crystal	space group	functional	result	lab value
LiZnBeAlSe₄	Pc, no. 7	r²SCAN+rVV10	hole mass in the lightest direction 0.90 mₑ; hole mass in the heaviest direction 1.71 mₑ; distance from the holes' edge to the other spin's 0.00 eV; holes' distance to the next band at their edge 0.03 eV	-
wurtzite cadmium monoxide	P6₃mc, no. 186	r²SCAN	volume 16.2 Å³ per atom	CdO (Fm-3m): volume 12.94 Å³/atom (diffraction)
Bi₃Zr₂Te₄	P3̄, no. 147	r²SCAN+rVV10	formation energy -0.65 eV per atom	-
RbBa2O(PO4)	I4/mcm	HSE	computed least direct gap 4.45 eV; computed band gap with spin-orbit coupling 4.38 eV	-
Na₂PtTe₃	C2/m, no. 12	r²SCAN+rVV10	formation energy -0.67 eV per atom	-
Ni14GaSb	P4/mmm	r²SCAN	volume 11.2 Å³ per atom	-
rhodium orthovanadate	I4₁md, no. 109	r²SCAN+U	magnetisation 0.00 T	-
Li2HfZrCo2Si2	P-4m2	r²SCAN	shear modulus 95 GPa; Young's modulus 236 GPa	-